Calculated properties

[HSE06] rock-salt RbCl (space group Fm-3m): calculated band gap Eg = 6.35 eV; vs observed: band gap 8.2 eV (NaCl type)
[HSE06] Na4InNp3N8 (space group C2/m, no. 12): calculated band gap Eg = 1.61 eV
[HSE06] Na3CoSc3O8 (space group R-3m): calculated band gap Eg = 3.02 eV
[HSE06] PbPd(BO3)2 (space group R-3, no. 148): calculated band gap Eg = 2.70 eV
[HSE06] Ra2YbSbO6 (space group Fm-3m, no. 225): calculated band gap Eg = 4.51 eV
[HSE06] BaCaMnSe3 (space group Cmcm, no. 63): calculated band gap Eg = 2.59 eV
[HSE06] NaInP2S7 (space group C2, no. 5): calculated band gap Eg = 3.00 eV
[HSE06] perovskite lanthanum scandium oxide: calculated band gap Eg = 5.85 eV; vs observed: band gap 6.0 eV (onset of optical conductivity)
[HSE06] Be2CoBr6 (space group C2/c, no. 15): calculated band gap Eg = 3.96 eV
[r2SCAN] ordered Hf0.5Zr0.5As (space group P6_3mc, no. 186): calculated band gap Eg = 0.00 eV
[r²SCAN+rVV10] Rb5YO4 (space group Pmmn, no. 59): calculated band gap Eg = 2.13 eV
[HSE06] CsKMo3O10 (space group P-1, no. 2): calculated band gap Eg = 4.78 eV
[r²SCAN+U+rVV10] KCdFeCl5 (space group C2/c, no. 15): calculated band gap Eg = 3.00 eV
[r²SCAN+rVV10] RbHoSnI6 (space group P312) (remark: 4f levels left out): calculated band gap Eg = 3.11 eV
[HSE06] Na6PoO5 (space group I4mm, no. 107): calculated band gap Eg = 3.08 eV
[r2SCAN] Li6PS5At (space group Cc): calculated band gap Eg = 2.59 eV
[HSE06] CdSiAs2 (space group P-4m2): calculated band gap Eg = 0.25 eV; vs observed: CdSiAs2 (chalcopyrite, I-42d): band gap 1.55 eV (298 K, direct)
[HSE06] FrMgFeF6 (space group Imma): calculated band gap Eg = 5.17 eV
[HSE06] ordered Ag3Ta0.5Nb0.5S4 (space group P-4m2, no. 115): calculated band gap Eg = 2.61 eV
[r2SCAN] SnSbF5 (space group Cc, no. 9): calculated band gap Eg = 4.11 eV
[HSE06] wurtzite-stannite CCdTS: calculated band gap Eg = 1.14 eV; vs observed: Cu2CdSnS4 (I-42m): optical gap 1.37 eV
[r2SCAN] Y3Rh3Zn (space group Cmcm, no. 63): calculated band gap Eg = 0.00 eV
[r2SCAN] Sr2In3Sn3 (space group Pmmm, no. 47): calculated band gap Eg = 0.00 eV
[r2SCAN] CeAg2Si2 (space group I4/mmm): calculated band gap Eg = 0.00 eV
[HSE06] Li3NdSb2 (space group P-3m1, no. 164) (remark: 4f levels left out): calculated band gap Eg = 0.07 eV
[HSE06] PtS2Cl2 (space group C2/m, no. 12): calculated band gap Eg = 1.44 eV
[r2SCAN] La2Ni4AgSi3 (space group P-4m2, no. 115): calculated band gap Eg = 0.00 eV
[HSE06] HgPu(SO4)2 (space group C2/m, no. 12): calculated band gap Eg = 0.00 eV
[HSE06] NaMo2O2(PO4)(P2O7) (space group P-1, no. 2): calculated band gap Eg = 3.26 eV
[HSE06] K2CeAs2O6 (space group P-3m1): calculated band gap Eg = 3.03 eV
[HSE06] Li4Co5SnO12 (space group C2/m): calculated band gap Eg = 2.81 eV
[r²SCAN+rVV10] Rb2BeTiSe4 (space group Fddd, no. 70): calculated band gap Eg = 1.90 eV